DFT results

Q: What does GW (G₀W₀@PBE) give for trigonal ordered MoS$_{0.5}$Se$_{1.5}$ (P3m1) (-0.75% (0001) biaxial strain)?
A: The calculated electronic band gap is 0.99 eV.

Task: estimate the MACE-MPA-0 (machine-learned potential) result for TiHf2NbS8 (Cmm2).
Answer: formation energy -1.22 eV per atom

Q: What does LDA give for cubic Y$_{4}$Sb$_{2}$S$_{3}$ (P$\bar{4}$3m) (remark: doubtful: the gap is so narrow that the bands may be crossed or inverted)?
A: The calculated electronic band gap is 0.02 eV.

Task: estimate the PBE+D3(BJ) result for monoclinic In$_{2}$Ge$_{2}$O$_{7}$ (+1% strain along the [001] axis, no transverse cell relaxation).
Answer: E$_{strained}$ − E$_{unstrained}$ 0.821 meV atom⁻¹ and σ$_{uniaxial}$ (tensile > 0) 1.889 GPa

Q: What does PBE give for rock-salt LaAs (under 3 GPa pressure)?
A: The calculated electronic band gap is 0.00 eV.

Q: What does PBE give for monoclinic ordered CoNiGe$_{0.5}$Si$_{1.5}$ (Pm) (+3% (001) biaxial strain)?
A: The (001) out-of-plane strain is -2.707 %.

Task: estimate the PW91 result for Mg3Zn5O8 (P3m1) (+1.5% shear strain between [11-20] and [0001]).
Answer: directionally averaged hole effective mass (harmonic mean) 0.956 m0

Q: What does LDA give for monoclinic Cs$_{2}$SnSe$_{3}$ (C2/m)?
A: The formation energy is -0.91 eV per atom.

Task: estimate the PBEsol result for anatase TiO$_{2}$ (I4$_{1}$/amd) (+1.5% (001) biaxial strain).
Answer: average volume per atom 11.4 A^3/atom
In the lab, unstrained TiO2 (I41/amd) shows a volume of 11.17 Å³/atom (diffraction).

Q: What does PBE+U give for monoclinic Mn$_{3}$FeCr$_{8}$O$_{16}$ (Cm)?
A: The lattice parameter along the a axis is 10.46 Å, the cell parameter along the b axis is 6.096 Å, the c is 10.46 Å and the ∠(a, c) of the conventional cell is 108.8 degrees.

Q: What does PBE give for tetragonal MgSnS$_{2}$ (P4/mmm) (at the lattice parameters of MgSnSe$_{2}$)?
A: The C$_{33}$ is 69.99 GPa, the C$_{44}$ is 26.15 GPa, the Poisson's ratio ν$_{H}$ in the Hill approximation is 0.194, the polycrystalline longitudinal elastic wave velocity v$_{l}$ is 4.469 km s⁻¹, the transverse sound velocity v$_{t}$ of the polycrystalline aggregate is 2.754 km s⁻¹ and the elastic Debye temperature θ$_{D}$ is 310.4 K.

Q: What does HSE06 give for monoclinic ordered Hf$_{0.25}$Ti$_{0.75}$S$_{2}$ (Cm)?
A: The calculated electronic band gap is 0.90 eV.

Task: estimate the PBE result for bilayer Ruddlesden-Popper Sr$_{3}$Mo$_{2}$O$_{7}$ (+2% (001) biaxial strain).
Answer: average volume per atom 14.1 A^3/atom

Task: estimate the PET-OMAD-S (machine-learned potential) result for monoclinic HfZr$_{2}$SnS$_{8}$ (C2/m).
Answer: bulk modulus B$_{0}$ 41 GPa

Task: estimate the PBE result for Ni2Cu3Al5 (P4/mmm).
Answer: ρ$_{calc}$ 5.726 g/cc, average nearest-neighbor distance 2.535 Å, lattice parameter along the a axis 2.908 Å, c 15.19 Å and mean distance between the nickel site and the 14 closest atoms 2.679 Å

Task: estimate the PBEsol result for orthorhombic ordered In$_{0.5}$Ga$_{0.5}$Te (I222).
Answer: average volume per atom 28.4 A^3/atom

Task: estimate the rigid-ion Morse (force field) result for orthorhombic ordered Ba$_{0.5}$Sr$_{0.5}$ZrO$_{3}$ (Amm2) (remark: doubtful; without LO-TO splitting).
Answer: top zone-centre optical mode 871 cm⁻¹

Task: estimate the PBE result for trigonal LuMn$_{2}$Sb$_{2}$ (P$\bar{3}$m1).
Answer: magnetization M 0.00 μB per atom

Task: estimate the r2SCAN result for elpasolite Cs2LiYCl6 (Fm-3m).
Answer: lowest zone-centre optic mode frequency (negative when imaginary) 49.31 cm⁻¹

Q: What does r2SCAN give for L12 Cu$_{3}$Ag (+1% (001) biaxial strain) (remark: doubtful)?
A: The average Fermi velocity is 9.044 10⁵ m/s.

Q: What does LDA give for tetragonal Hf$_{2}$SeSF$_{4}$ (P4/mmm) (remark: doubtful: it includes the strain energy of another functional's geometry)?
A: The formation energy is -2.87 eV per atom.

Task: estimate the rVV10 result for monoclinic Pb$_{4}$NF$_{4}$Cl (Cm).
Answer: lowest zone-centre optic mode frequency (negative when imaginary) 14.40 cm⁻¹

Task: estimate the RPBE+D3 result for tetragonal ordered Sn$_{0.5}$Ge$_{0.5}$C$_{7}$ (P$\bar{4}$m2) (+1% (001) biaxial strain).
Answer: average volume per atom 7.8 A^3/atom

Task: estimate the PBE+D3(BJ) result for tetragonal PbSnO$_{2}$ (P4/nmm) (-1.6% (001) biaxial strain).
Answer: (001) out-of-plane strain 1.754 %

Q: What does LDA give for TaTe2 (P63/mmc)?
A: The electronic DOS in a window of about ±0.2 eV centered on the Fermi energy is 0.772 states/eV per atom.

Q: What does PET-OMat-S (machine-learned potential) give for orthorhombic Cs$_{4}$Ge$_{3}$S$_{3}$ (Fmm2)?
A: The formation energy is -0.57 eV per atom.

Task: estimate the PET-OMat-S (machine-learned potential) result for tetragonal Zn$_{2}$SiO$_{4}$ (I$\bar{4}$2d) (-0.75% (001) biaxial strain).
Answer: average volume per atom 11.8 A^3/atom
In the lab, unstrained Zn2SiO4 (R-3) shows a volume of 12.52 Å³/atom (diffraction).

Task: estimate the PBE result for Sr2CaCl6 (I4/mmm).
Answer: formation energy -2.30 eV per atom

Q: What does LDA give for tetragonal SnF$_{2}$?
A: The calculated minimum vertical band gap is 3.680 eV.

Task: estimate the AM05 result for monoclinic Mg$_{2}$TiSiO$_{6}$ (Cm) (at the lattice parameters of Mg$_{2}$SiGeO$_{6}$).
Answer: calculated electronic band gap 3.61 eV

Q: What does r²SCAN+D3(BJ) give for VReSTe3 (P3m1)?
A: The lattice parameter along the a axis is 3.489 Å, the c is 12.95 Å, the ρ$_{calc}$ is 7.930 g/cc, the average nearest-neighbor distance is 2.580 Å, the distance from vanadium to the closest atom in its first coordination shell is 2.375 Å and the longest center-to-vertex distance in the V coordination polyhedron is 2.375 Å.

Task: estimate the PBE result for trigonal LaLuO$_{3}$ (P3m1) ((0001)-plane biaxial strain: -2.4%, cell clamped out of plane).
Answer: E$_{strained}$ − E$_{unstrained}$ 20.11 meV atom⁻¹ and mean in-plane stress (negative in compression) -9.389 GPa